NiC8O2N6H12S2 in P21/c, monoclinic | r2SCAN+rVV10 | volume 11.3 Å³/atom
AuGeTe in Pmn21 | r2SCAN+rVV10 | volume 25.6 Å³/atom
Sr-Hf-Ti-Al compound SrHf15Ti16Al16 in P-3m1, trigonal | r2SCAN meta-GGA | volume 18.4 Å³/atom
CuGeAsSe in R3m, rhombohedral | r2SCAN+rVV10 | volume 21.5 Å³/atom
Pd-Ag-Au compound PdAg40Au15 in P1, triclinic | r2SCAN meta-GGA | volume 17.3 Å³/atom
Co(C5H3ON4)(N3)·H2O in P21/c, monoclinic | r2SCAN+rVV10 | volume 10.1 Å³/atom; vs experiment: volume = 10.47 Å³/atom (293 K, diffraction)
yttrium copper antimonide YCu2Sb2 in Cmcm, orthorhombic | r2SCAN meta-GGA | volume 20.6 Å³/atom
Sc3Te2S in Immm, orthorhombic | r2SCAN meta-GGA | volume 22.9 Å³/atom
Ga5GeSb3Te in P1, triclinic | r2SCAN+rVV10 | volume 27.5 Å³/atom
rock-salt LaS in Fm-3m | r2SCAN+rVV10 | volume 25.2 Å³/atom; vs experiment: volume = 25.08 Å³/atom (diffraction)
silver magnesium gallium sulfide AgMg2GaS4 in Pmn21, orthorhombic | r2SCAN meta-GGA | volume 22.2 Å³/atom
sodium yttrium osmium hydride NaYOsH6 in F-43m, cubic | r2SCAN meta-GGA | volume 9.7 Å³/atom
tau-boride Ta2Co21B6 | r2SCAN meta-GGA | volume 9.8 Å³/atom
clinopyroxene CaMnGe2O6 | r2SCAN+U+rVV10 | volume 12.2 Å³/atom
manganese rhodium silicide MnRhSi in Pnma, orthorhombic | r2SCAN meta-GGA | volume 13.9 Å³/atom
rubidium calcium bromide Rb2CaBr4 in I4/mmm, tetragonal | r2SCAN+rVV10 | volume 38.1 Å³/atom
silver aluminum bismuth arsenide AgAl15Bi8As8 in C2, monoclinic | r2SCAN+rVV10 | volume 26.9 Å³/atom
niobium nitride Nb3N2 in R-3c, rhombohedral | r2SCAN+rVV10 | volume 12.4 Å³/atom
Lu2RuSn2 in C2/m | r2SCAN meta-GGA | volume 23.0 Å³/atom
Ba2InO3Cl in P4/nmm, tetragonal | r2SCAN meta-GGA | volume 19.3 Å³/atom
BaCaGe in Pnma | r2SCAN meta-GGA | volume 33.3 Å³/atom
ordered Mg0.125Zn0.875O in P3m1, trigonal | HSE06 hybrid DFT | volume 11.9 Å³/atom
Bi3TeSe6 in P21/m, monoclinic | r2SCAN+rVV10 | volume 30.3 Å³/atom
Ag2CdSiS4 in Pc, monoclinic | r2SCAN+rVV10 | volume 21.9 Å³/atom
NbS2ICl in P-1, triclinic | r2SCAN+rVV10 | volume 25.2 Å³/atom
La4Sb3O4 in I4/mmm, tetragonal | r2SCAN+rVV10 | volume 23.3 Å³/atom
scandium hafnium tantalum germanide ScHf4TaGe4 in P4/m, tetragonal | GGA-PBEsol | volume 18.0 Å³/atom
Sc-Au-Ga compound Sc4AuGa3 in Pm, monoclinic | r2SCAN+rVV10 | volume 19.6 Å³/atom
Dy2TlN in P63/mmc | r2SCAN meta-GGA | volume 21.1 Å³/atom
Co2MnAl in Fm-3m | r2SCAN meta-GGA | volume 11.3 Å³/atom
lanthanum platinum boride LaPt6B2 in P6/mmm, hexagonal | r2SCAN meta-GGA | volume 16.9 Å³/atom
C40 TaSi2 in P6422 | r2SCAN meta-GGA | volume 14.4 Å³/atom; vs experiment: volume = 14.47 Å³/atom (diffraction)